{"compound": "RbTlI2", "space_group": "R-3m, No. 166", "system": "(10-10) surface, 4.3 Å thin film", "method": "N12-SX", "valence band maximum below the vacuum level [eV]": 5.64}
{"compound": "InGaSb2", "space_group": "Pmc21", "system": "(110) surface, 15.4 Å film", "method": "DFT-PBEsol", "valence band maximum below the vacuum level [eV]": 4.48}
{"compound": "CsNa2F3", "space_group": "Immm, No. 71", "system": "(010) surface, 6.9 Å thin film", "method": "r2SCAN+SOC", "valence band maximum below the vacuum level [eV]": 6.18}
{"compound": "Ag2AuGaF6", "space_group": "C2/m, No. 12", "system": "(010) surface, 4.3 Å thin film", "method": "DFT-PBEsol", "valence band maximum below the vacuum level [eV]": 6.38}
{"compound": "Mg2Cd3S3Te2", "space_group": "R3m, No. 160", "system": "(11-20) surface, 8.5 Å thin film", "method": "DFT-HSE06", "valence band maximum below the vacuum level [eV]": 6.02}
{"compound": "Sr5Sn2", "space_group": "C2/c, No. 15", "system": "(001) surface, 8.4 Å thin film", "method": "DFT-r2SCAN", "valence band maximum below the vacuum level [eV]": 2.89}
{"compound": "hexagonal YH3O3", "system": "(10-10) surface, 10.8 Å thin film", "method": "DFT-HSE06", "valence band maximum below the vacuum level [eV]": 6.76}
{"compound": "K2TlPO4", "space_group": "Imm2", "system": "(100) surface, 14.2 Å film", "method": "DFT-PBEsol", "valence band maximum below the vacuum level [eV]": 5.15}
{"compound": "ZnTe", "space_group": "F-43m", "system": "(110) surface, 4.3 Å film", "method": "DFT-r2SCAN", "valence band maximum below the vacuum level [eV]": 5.62, "measured": "ionisation energy = 5.75 eV ((110) face)"}
{"compound": "Mn2ZrWO8", "space_group": "Cmmm, No. 65", "system": "(010) surface, 3.5 Å thin film", "method": "r2SCAN+rVV10", "remark": "not the ground state", "valence band maximum below the vacuum level [eV]": 7.40}
{"compound": "SrSn2Te3", "space_group": "C2/m, No. 12", "system": "(010) surface, 13.7 Å thin film", "method": "DFT-HSE06", "valence band maximum below the vacuum level [eV]": 5.11}
{"compound": "MgPb4Se5", "space_group": "C2/m, No. 12", "system": "(100) surface, 6.1 Å thin film", "method": "DFT-PBEsol", "valence band maximum below the vacuum level [eV]": 4.56}
{"compound": "BeTlBr3", "space_group": "C2/m, No. 12", "system": "(001) surface, 10.8 Å thin film", "method": "GAM", "valence band maximum below the vacuum level [eV]": 6.44}
{"compound": "Be2SnGeP4", "space_group": "I-4, No. 82", "system": "(100) surface, 10.5 Å thin film", "method": "DFT-r2SCAN", "remark": "doubtful: the cells may differ in a second way, such as a distortion that only some of them made, so their differences needn't come from the stated change", "valence band maximum below the vacuum level [eV]": 5.19}
{"compound": "BaAg2SnS2Se2", "space_group": "C2, No. 5", "system": "(100) surface, 4.1 Å thin film", "method": "vdW-DF-C09", "valence band maximum below the vacuum level [eV]": 5.65}
{"compound": "Li3BrI2", "space_group": "Imm2, No. 44", "system": "(100) surface, 10.9 Å thin film", "method": "DFT-HSE06", "valence band maximum below the vacuum level [eV]": 7.26}